Crystal & Space group & Case & Method & Remark & Result & measured \\
\hline
SnMgN₂(112̄0) surface & P6̄m2 & 7.5 Å thick film & DFT (PBE) & doubtful & D(E) averaged from about 0.2 eV below to about 0.2 eV above EF 0.065 states/eV per atom & - \\
rock-salt HfN(001) surface & - & 4.5 Å thick film & DFT (PBE) & - & D(E) averaged from about 0.2 eV below to about 0.2 eV above EF 0.479 states/eV per atom & - \\
MoTa(110) surface & Pm3̄m & 9.0 Å thick film & DFT (PBEsol) & - & D(E) averaged from about 0.2 eV below to about 0.2 eV above EF 0.818 states/eV per atom & - \\
ReMoS₄ & Pmma & nanosheet, 1L nanosheet & LDA+SOC & - & D(E) averaged from about 0.2 eV below to about 0.2 eV above EF 0.498 states/eV per atom & - \\
Ru₂GeSi(110) surface & P4/mmm & 4.2 Å thick film & DFT (PBEsol) & - & D(E) averaged from about 0.2 eV below to about 0.2 eV above EF 0.892 states/eV per atom & - \\
Al₄CoRu(112̄0) surface & R3̄m & 4.0 Å thick film & DFT (PBE) & - & D(E) averaged from about 0.2 eV below to about 0.2 eV above EF 0.596 states/eV per atom & - \\
CoGa2 & P4/mmm & (001) surface, 11.4 Å film & vdW-DF-cx & - & D(E) averaged from about 0.2 eV below to about 0.2 eV above EF 0.692 states/eV per atom & - \\
TiRuGe & - & (001) film, about 12 Å thick (on the ordered crystal's own axes) & DFT (PBE) & - & D(E) averaged from about 0.2 eV below to about 0.2 eV above EF 0.468 states/eV per atom & - \\
B20 MnSi & P213 & - & DFT-LDA & - & D(E) averaged from about 0.2 eV below to about 0.2 eV above EF 0.914 states/eV per atom; spin polarization near the Fermi level -11.58 %; largest atomic spin magnetic moment 0.718 μ_B & ordered moment 0.4 μB (cubic B20, for Mn, 0 K) \\
rock-salt TiC(001) surface & Fm3̄m & 13.0 Å thick film & DFT (PBE) & - & D(E) averaged from about 0.2 eV below to about 0.2 eV above EF 0.146 states/eV per atom & - \\
orthorhombic PtSi & Pnma & (100) surface, 11.3 Å film & DFT (PBE) & - & D(E) averaged from about 0.2 eV below to about 0.2 eV above EF 0.289 states/eV per atom & - \\
MoWC₂(101̄0) surface & P3̄m1 & 10.1 Å thick film & DFT (PBE) & - & D(E) averaged from about 0.2 eV below to about 0.2 eV above EF 0.390 states/eV per atom & - \\
B2 MgSc & Pm-3m & (110) surface, 15.1 Å film & r2SCAN meta-GGA & - & D(E) averaged from about 0.2 eV below to about 0.2 eV above EF 1.296 states/eV per atom & - \\
3R-CaSi₂ & R3̄m & - & WC & - & D(E) averaged from about 0.2 eV below to about 0.2 eV above EF 0.286 states/eV per atom; average electron speed at the Fermi level 4.046 10⁵ m/s & - \\
FeSe & P4/nmm & nanosheet, number of layers: 4 & DFT-LDA & doubtful & D(E) averaged from about 0.2 eV below to about 0.2 eV above EF 0.734 states/eV per atom & - \\
In & - & (110) film, about 15 Å thick & DFT-LDA & - & D(E) averaged from about 0.2 eV below to about 0.2 eV above EF 0.449 states/eV per atom & - \\